Formula & Symmetry & observed & Method & Incompressibility [GPa] \\
\hline
α-quartz germanium(IV) oxide & P3$_{2}$21 & bulk modulus 34.3 GPa (quartz structure, isothermal, no pressure derivative given, static compression) & r²SCAN & 41 \\
NbSe$_{4}$ & P4/mcc & - & r²SCAN & 56 \\
La$_{3}$Nd$_{2}$Sn$_{4}$ & P2$_{1}$/c & - & r²SCAN+rVV10 & 56 \\
ScAlN$_{2}$ & Pna2$_{1}$ & - & r²SCAN+rVV10 & 165 \\
NiAs-type palladium monotelluride & - & - & GGA-PBEsol & 117 \\
barium diazide (Ba(N$_{3}$)$_{2}$) & P2$_{1}$/m & bulk modulus 42 GPa & r²SCAN+rVV10 & 42 \\
LaY$_{15}$Au$_{16}$ & Fm$\bar{3}$m & - & r²SCAN & 93 \\
CaNiRuGe$_{2}$ & I$\bar{4}$m2 & - & r²SCAN & 107 \\
HfFeAs & Pnma & - & r²SCAN & 146 \\
CuIn$_{2}$Se$_{4}$ & Fd$\bar{3}$m & - & r²SCAN+rVV10 & 70 \\
SrIn & Cmcm & - & r²SCAN & 29 \\
HfSiS & P4/nmm & - & r²SCAN & 140 \\
Nb$_{5}$Te$_{4}$ & I4/m & - & LDA & 108 \\
SrAu$_{2}$O$_{4}$ & I4$_{1}$/a & - & r²SCAN & 109 \\
Ni2V2O7 & C2/m & - & r²SCAN+U & 134 \\
Mn4Fe3Al & P4mm & - & r²SCAN & 102 \\
Ni$_{2}$VAl & Fm$\bar{3}$m & - & r²SCAN & 201 \\
Ba4As3 & I-43d & - & r²SCAN+rVV10 & 35 \\
Gd$_{7}$ScNb$_{8}$O$_{32}$ & C2 & - & r²SCAN & 147 \\
InWO$_{4}$ & P$\bar{1}$ & - & r²SCAN+rVV10 & 193 \\
Y$_{2}$GaSi & Amm2 & - & r²SCAN & 82 \\
Y5Ir2 & C2/c & - & r²SCAN & 71 \\
SrAu$_{2}$GeSe$_{4}$ & C222$_{1}$ & - & r²SCAN+rVV10 & 37 \\
Y4AgTe & Pnma & - & r²SCAN+rVV10 & 61 \\
Zr$_{2}$Ta$_{3}$Si$_{4}$ & Pnma & - & r²SCAN & 189 \\
Sc4V23HgGe24 & C2 & - & r²SCAN & 137 \\
Ba$_{6}$SnNb$_{4}$O$_{18}$ & R$\bar{3}$m & - & r²SCAN+rVV10 & 133 \\
Ca$_{6}$MnO$_{8}$ & Fm$\bar{3}$m & - & r²SCAN & 117 \\
trimagnesium dibismuthide (Mg$_{3}$Bi$_{2}$) & Ia$\bar{3}$ & Mg3Bi2 (trigonal CaAl2Si2-type, P-3m1): bulk modulus 37 GPa (300 K, equation of state fit to powder XRD) & r²SCAN & 36 \\
NaGdO2 & R-3m & - & r²SCAN & 85 \\
α-zinc aluminum sulfide & - & - & r²SCAN+rVV10 & 97 \\
MgInAlO$_{4}$ & Cmcm & - & r²SCAN & 165 \\